First-principles data

crystal; symmetry; case; measured; functional; remark; average volume per atom [A^3/atom]
In₂NP; #166; -; -; PET-OMAD-S (machine-learned potential); -; 16.3
InB₅As₂Sb₄; #156; -; -; PET-MAD-S 1.6 (machine-learned potential); -; 18.7
CoPtCu6; P-6m2; -; -; PBE; -; 12.5
lithium iron(III) oxide; #160; -; -; MACE-MPA-0 (machine-learned potential); not the ground state; 10.1
YGaAl₂N₄; #47; -; -; PBEsol; -; 10.3
LaHg₂; #191; biaxial ε∥ = -1%, (0001) plane; unstrained LaHg2 (P6/mmm): volume = 25.83 Å³/atom (diffraction); PBE; -; 26.8
zinc-blende silver iodide; -; biaxial ε∥ = +3%, (001) plane; unstrained AgI (F-43m): volume = 34.31 Å³/atom (diffraction); PBE; -; 36.8
SnGe₂; #12; biaxial ε∥ = +1%, (001) plane; -; PBEsol; -; 26.9
tin monoxide; #31; -; SnO (P4/nmm): volume = 17.48 Å³/atom (diffraction); r²SCAN+rVV10; -; 18.9
spinel sodium tungstate; -; -1.5% axial strain in the [111] direction; unstrained Na2WO4 (Fd-3m): volume = 13.59 Å³/atom (298 K, diffraction); CHGNet 0.3.0 (machine-learned potential); -; 14.3
silver gallium sulfide; #156; -; AgGaS2 (I-42d): volume = 21.30 Å³/atom (diffraction); r²SCAN+D3(BJ); -; 22.5
Na₃CuO₃; #136; biaxial ε∥ = -1.5%, (110) plane; unstrained Na3CuO3 (Cmce): volume = 12.85 Å³/atom (diffraction); PBEsol; -; 13.0